First-principles data

SiGe (Pmma) by DFT-LDA -> formation energy 0.01 eV atom⁻¹
InTe (P-6m2), sheet, 2 layers by PBE+D3(BJ) -> IP 5.04 eV
ordered In0.4Al0.6P (#44), (100) surface, 4.0-Å-thick slab by HSE06@PBE -> IP 6.26 eV
rock-salt InN, neutral C interstitial, 32-atom simulation cell by DFT (PBEsol) -> largest displacement of a host atom 0.648 angstrom
Sn3S4Se2 (#12), two-dimensional (2D) nanosheet, 2L by PBE+D3(BJ) -> mean nearest-neighbour distance 2.605 angstrom, thickness d from the bottommost to the topmost atom 9.251 angstrom, average layer-to-layer distance 5.935 angstrom
Ga2AlN3 (#156), (11-20) surface, 4.7-Å-thick slab by DFT-LDA -> computed E_g 1.32 eV [measured: Ga2AlN3 (alloy, P63mc): band gap 4.09 eV (film, photoluminescence peak)]
Sc2AlN3 (Immm) by r2SCAN meta-GGA -> B_0 225 GPa
Al3InP2Sb2 (#8), (010) surface, 4.2-Å-thick slab by HSEsol -> computed direct gap E_g,dir 2.458 eV
AlInGa2S6 (#146) by GW (G0W0 from PBE) -> computed E_g 1.74 eV
MgMn6Sn3Ge3 (#187) by r2SCAN+rVV10 (remark: doubtful: it includes the strain energy of another functional's geometry) -> formation energy -0.07 eV atom⁻¹
2H-SiC (P63mc), neutral Li interstitial, under +1.5% of biaxial strain in the (0001) plane, 36-atom cell, C-rich by PBE+D3 (remark: doubtful: it includes the strain energy of another functional's geometry) -> formation energy 2.99 eV
2H graphite (C), two-dimensional (2D) nanosheet, 4L by rev-vdW-DF2 -> work function Φ 4.46 eV [measured: C (graphene monolayer, P63/mmc): work function 4.4 eV (monolayer, UPS)]
NaLiNb2O6 (#146), neutral vacancy on the Li sublattice, 40-atom simulation cell by DFT (PBE) -> total spin moment per cell 0.971 μB, largest local spin magnetic moment μ_spin 0.067 μB
Au2Ag (#164), neutral O interstitial, in the silver-rich limit, using a cell of 27 atoms by DFT (PBEsol) -> formation energy 1.52 eV
wurtzite CdS, substitutional Au on the Cd site, 1 out of 18 by PBE+D3 (remark: doubtful: the moment doesn't fit the electron count, so bands are partly filled on this k-mesh) -> total spin moment per cell 0.784 μB, largest local spin magnetic moment μ_spin 0.203 μB
C11b MoGe2, (101) surface, 12.4-Å-thick slab by r2SCAN meta-GGA -> near-Fermi-level density of states (DOS, window half-width ≈ 0.2 eV) 0.502 states/eV per atom
MoSe2 (#11), two-dimensional (2D) nanosheet, 3L by DFT-LDA -> cleavage energy E_cl 0.24 J/m²
PtCu (P-6m2), (11-20) surface, 8.2 Å film by optB88-vdW -> near-Fermi-level density of states (DOS, window half-width ≈ 0.2 eV) 0.821 states/eV per atom
ordered Al1.5Ga0.5O3 (#8), neutral vacancy on the O sublattice (site 2 of 6), pure-element reservoirs, 40-atom supercell by r2SCAN meta-GGA -> formation energy 6.80 eV
Ga6P5As (#156), neutral H interstitial, pure-element reservoirs, 48-atom supercell by DFT (PBE) (remark: doubtful: it includes the strain energy of another functional's geometry) -> formation energy 2.10 eV
TiSn3S8 (R-3m), neutral H interstitial, 24-atom cell, from the pure elements by DFT (PBE) -> formation energy -0.10 eV
BiSbTe3 (#160), two-dimensional (2D) nanosheet, 2L by LDA+SOC -> work function Φ 5.07 eV
rock-salt ZnO (#225) by MACE-MPA-0 (machine-learned potential) -> B_0 183 GPa [measured: bulk modulus 194 GPa (powder, 300 K, high-pressure X-ray diffraction)]
MgSc (#166), neutral Mg self-interstitial, in the scandium-rich limit, using a cell of 32 atoms by DFT-LDA (remark: doubtful: it includes the strain energy of another functional's geometry) -> formation energy 1.34 eV
ordered Sc0.8In0.2N (#139), (110) surface, 9.1-Å-thick slab by r2SCAN+D3(BJ)-ATM -> IP 3.94 eV
Re2AlB2 (#65), (110) surface, 11.7-Å-thick slab by DFT-LDA -> work function Φ 5.12 eV
CuPt-type GaAs0.5Sb0.5, neutral vacancy on the As sublattice, pure-element reservoirs, 28-atom supercell by DFT (PBEsol) -> formation energy 2.53 eV
RuRhCo2 (#123) by DFT (PBE) -> magnetic moment 0.64 μB/atom
AlGaAs2 (Cm), (010) surface, 6.0 Å film by AM05 -> IP 5.25 eV
Ti3CrN4 (#12), (010) surface, 7.4-Å-thick slab by SevenNet-0 (machine-learned potential) -> γ_surf 2.17 J/m²
ordered W0.5Mo0.5Si (#164) by DFT (PBEsol) -> near-Fermi-level density of states (DOS, window half-width ≈ 0.2 eV) 0.475 states/eV per atom, average electron speed at the Fermi level 3.392 10⁵ m/s
ordered GaP0.8As0.2 (#160), (11-20) surface, 5.9-Å-thick slab by r2SCAN meta-GGA -> computed direct gap E_g,dir 0.864 eV [measured: GaP0.8As0.2 (alloy, F-43m): smallest direct gap 2.44 eV (polycrystal, 1e+17 carriers per cm³, 300 K, electroreflectance)]